Simulation summary

compound, space group, experiment, functional, remark, result
defect chalcopyrite HgGa2S4, I-4, density 4.9 g/cm³, r²SCAN, -, density 4.85 g/cm³; energy above competing phases -28 meV/atom; cohesive energy 3.24 eV/atom
monoclinic TaTlOI4, "C2/m, no. 12", -, r2SCAN+rVV10, -, density 6.78 g/cm³; energy above competing phases 0 meV/atom; cohesive energy 3.88 eV/atom
monoclinic BaGeAs2O8, "C2/m, no. 12", -, "r2SCAN with independent particles and HSE06's gap, at long wavelengths", -, long-wave birefringence by independent particles 0.049; long-wave refractive index by independent particles 1.75
Na2Pb2O3, C2/m, -, G0W0 from r2SCAN (with r2SCAN's spin-orbit coupling added), -, theoretical least direct gap by G0W0 with spin-orbit coupling 4.04 eV; theoretical excess of the least direct gap over the band gap by G0W0 with spin-orbit coupling 0.19 eV
tetragonal Ba2PbZrO6 (barium lead zirconium oxide), "P4/mbm, no. 127", -, HSE06, -, theoretical least direct gap 1.89 eV; theoretical band gap with spin-orbit coupling 1.87 eV
LiGa2Ge2, P3m1, -, GGA-PBEsol, -, logarithmic mean energy of the phonons that couple 13.6 meV; London penetration depth without defects 53 nm; coherence length without defects 607 nm; spread of the superconducting gap over the Fermi surface 18 %; product of λ and the phonons' mean square energy 187 meV²
tetragonal intermetallic ScIn8, "I4/mmm, no. 139", -, r²SCAN, -, volume 24.8 Å³/atom
monoclinic BaS2 (barium sulfide), "C2/c, no. 15", -, r²SCAN, -, "hole mass in the heaviest direction 7.74 mₑ; holes' distance to the next band at their edge 0.15 eV; electrons' least distance to the next band, among the states near their edge 0.07 eV; holes' least distance to the next band, among the states near their edge 0.09 eV"
rhombohedral YbTiN2 (ytterbium titanium nitride), "R-3m, no. 166", -, r²SCAN, -, bulk modulus 219 GPa
Cs2OsO4, I-42d, -, "r2SCAN, of the electrons alone, at long wavelengths", -, refractive index 1.600; birefringence 0.117
triclinic ZnBPO5, "P1, no. 1", -, "a learned potential, on a structure that the potential relaxed and DFT didn't", -, "volume by a learned potential, on a structure that it relaxed and DFT didn't 12.52 Å³ per atom; formation energy by a learned potential, on a structure that it relaxed and DFT didn't -2.390 eV per atom; energy above rivals by a learned potential, on a structure that it relaxed and DFT didn't 82 meV per atom"
hexagonal intermetallic RbThAu4, "P6/mmm, no. 191", -, r²SCAN, -, volume 27.9 Å³/atom
orthorhombic KLaNb4O12 (potassium lanthanum niobium oxide), "Amm2, no. 38", -, HSE06, -, theoretical band gap 3.45 eV
rhombohedral MoP2H, "R-3m, no. 166", -, r²SCAN, -, electronic permittivity 15.21
tetragonal KTi2Bi2H (potassium titanium bismuth hydride), "P4/mmm, no. 123", -, GGA-PBEsol, -, volume 23.1 Å³/atom
cubic RhZnAs (rhodium zinc arsenide), "F-43m, no. 216", -, r²SCAN, -, formation energy -0.27 eV/atom
NaLiGa2Te4, I-4, -, r2SCAN+rVV10, -, formation energy -0.68 eV/atom
rhombohedral NaBiTi2O6 (sodium bismuth titanium oxide), "R3, no. 146", "Na0.5Bi0.5TiO3 (alloy, rhombohedral perovskite, R3c): density 6.01 g/cm³ (ceramic, X-ray density, powder XRD Rietveld); NaBiTi2O6 (alloy, R3c): band gap 3.26 eV (diffuse reflectance)", HSE06, -, theoretical least direct gap 4.28 eV; density 6.01 g/cm³; energy above competing phases 16 meV/atom
rhombohedral Nb4C2PS2, "R3m, no. 160", -, r2SCAN+rVV10, -, formation energy -1.00 eV/atom
tetragonal Ra2BiNbO6 (radium bismuth niobium oxide), "I4/m, no. 87", -, r²SCAN, -, magnetic moment 0.00 μB/atom
PdCdSb, F-43m, -, isotropic Eliashberg theory in PBEsol, -, superconducting temperature by isotropic Eliashberg theory 0.0 K
triclinic As8O11, "P-1, no. 2", -, r²SCAN, -, theoretical least direct gap 2.94 eV
MnGeP2 chalcopyrite, -, -, HSE06, -, theoretical band gap 1.81 eV
monoclinic BaBC4N4, "C2/m, no. 12", -, "r2SCAN, of the electrons alone, at long wavelengths", -, refractive index 1.613; birefringence 0.028
tetragonal intermetallic Y2AgAu2, "I4/mmm, no. 139", -, r²SCAN, -, density 10.14 g/cm³; energy above competing phases 58 meV/atom; cohesive energy 4.30 eV/atom; states at Fermi level 0.49 per eV per atom
tetragonal ErTaO4 (erbium tantalum oxide), "I41/amd, no. 141", -, HSE06, 4f levels left out, theoretical least direct gap 6.05 eV
K4HfTe3Cl2, C2/m, -, "r2SCAN, of the electrons alone, at long wavelengths", -, birefringence 0.503; refractive index 2.202
cubic Mg2IrH6 (magnesium iridium hydride), "Fm-3m, no. 225", -, r²SCAN, -, logarithmic mean energy of the phonons that couple in r2SCAN 48.5 meV; London penetration depth without defects in r2SCAN 89 nm; coherence length without defects in r2SCAN 1 nm; spread of the superconducting gap over the Fermi surface in r2SCAN 10 %; product of λ and the phonons' mean square energy in r2SCAN 19101 meV²
cubic intermetallic LaPt, "Fm-3m, no. 225", -, GGA-PBE, -, volume 27.3 Å³/atom
AgBiSCl2, Cmcm, -, HSE06, -, theoretical least direct gap 1.97 eV
tetragonal intermetallic MgRh2Al, "P4/mmm, no. 123", -, "phonons alone in r2SCAN, at 300 K", -, mean free path of electrons at 300 K in r2SCAN 40.0 nm
LiAlF4, C2/c, -, "r2SCAN, of the electrons alone, at long wavelengths", -, refractive index 1.354; birefringence 0.014